Calculated properties

1. Fe2PdCo6 in C2/m: DFT-HSE06 theoretical energy band gap 0.00 eV
2. Pb3ZrTiSnO9 in Cm: DFT-r2SCAN theoretical energy band gap 3.05 eV
3. AgCuInGaSe4 in I-4, +1% biaxial strain in the (100) plane: DFT-HSE06 theoretical energy band gap 1.06 eV
4. HfCrNb2C4 in C2/m, alternating spin-up and spin-down (110) planes: DFT-PBEsol theoretical energy band gap 0.00 eV
5. H2CdF4 in C2/m, under an applied pressure of 2.5 GPa: DSH theoretical energy band gap 10.40 eV
6. Sc3UCo6Ge2 in P3m1: HISS theoretical energy band gap 0.00 eV
7. TiZrO4 in C2/m: DFT (LDA) theoretical energy band gap 3.08 eV; vs expt.: TiZrO4 (alloy, Pbcn): band gap = 3.65 eV (diffuse reflectance at room temperature)
8. ScCuO3 in Pbcm: DFT-r2SCAN theoretical energy band gap 1.22 eV